- Hf₅ZrZn₂O₂ (space group Amm2): DFT (PBEsol) bulk modulus 157 GPa
- Ga₂SeTe₂ (space group Cc): DFT (PBEsol) bulk modulus 27 GPa; vs expt.: Ga2SeTe2 (defect zincblende, periodic 2D vacancy structures, F-43m): bulk modulus 45 GPa (powder, 300 K, high-pressure X-ray diffraction in diamond anvil cell)
- Pd₄S (space group P4̄2₁c): SevenNet-l3i5 (machine-learned potential) bulk modulus 143 GPa
- HfLi₂Au₂Hg (space group Cm): DFT (PBEsol) bulk modulus 70 GPa
- TaPd2Zn (space group P4/mmm): PET-OMat-S (machine-learned potential) bulk modulus 169 GPa
- Pd6SnTe2 (space group P-62m): SevenNet-l3i5 (machine-learned potential) bulk modulus 131 GPa
- Ga₅AlAs₂Sb₄ (space group Pm): DFT (PBEsol) bulk modulus 56 GPa
- CdZn₇S₆Te₂ (space group P3m1): DFT (PBEsol) bulk modulus 66 GPa
- Fe₃Al₅ (space group P4/mmm): DFT (PBEsol) bulk modulus 162 GPa
- Ca₃Y₃As₂PS₃ (space group Cm): HISS bulk modulus 69 GPa
- FePd₄CoPt₃ (space group Cm): MACE-MPA-0 (machine-learned potential) bulk modulus 196 GPa
- La₆C₂N (space group C2/m): PET-OMAD-S (machine-learned potential) bulk modulus 54 GPa
- AgRh3Ni3Pt2 (space group Cm): PET-OMat-S (machine-learned potential) bulk modulus 186 GPa
- TaWMo₄Al₂ (space group R3̄m): EAM (force field) bulk modulus 177 GPa
- Pd₆NiAl₂ (space group Fmmm): PET-OMat-S (machine-learned potential) bulk modulus 159 GPa
- BaSrMn2F12 (space group R-3m): SevenNet-l3i5 (machine-learned potential) bulk modulus 52 GPa
- V2SnO6 (space group Cm): MACE-MPA-0 (machine-learned potential) bulk modulus 128 GPa
- Sr₂UCoO₆ (space group Fm3̄m): MACE-MPA-0 (machine-learned potential) bulk modulus 107 GPa
- spinel MgGa₂O₄ (space group Fd3̄m): DFT (r2SCAN) bulk modulus 187 GPa; vs expt.: bulk modulus 192 GPa (spinel, derived from measured elastic constants)
- Hg₄TeSO₈ (space group P2): MACE-MPA-0+D3(BJ) (machine-learned potential) bulk modulus 37 GPa
- W₆Si₃C₂N (space group P2): PET-MAD-S 1.6 (machine-learned potential) bulk modulus 273 GPa
- RbNa₂P (space group Pmmn): PET-MAD-S 1.6 (machine-learned potential) bulk modulus 18 GPa
- Sc₂MoMn (space group P4mm): DFT (PBEsol) bulk modulus 100 GPa
- FeCoNi₂ (space group P3̄m1): MEAM (force field) bulk modulus 200 GPa
- Zr₃TiW₂Si₄ (space group Amm2): PET-OMAD-S (machine-learned potential) bulk modulus 166 GPa
- Cd₂ZnS₂Te (space group Imm2): Stillinger-Weber (force field) bulk modulus 65 GPa
- SrSn₂Se₃ (space group Pmc2₁): DFT (PBEsol) bulk modulus 40 GPa
- Pd₂Au₂AgCu₂ (space group C2/m): EAM (force field) bulk modulus 153 GPa
- MgHf₃ZrN₅ (space group Cm): MACE-MPA-0 (machine-learned potential) bulk modulus 232 GPa
- BaCaRuAlO₆ (space group F4̄3m): DFT (r2SCAN) (remark: not the ground state) bulk modulus 183 GPa
- CrAl12 (space group Im-3): MACE-MPA-0 (machine-learned potential) bulk modulus 82 GPa
- MgZnSiO₄ (space group Imma): SevenNet-0 (machine-learned potential) bulk modulus 157 GPa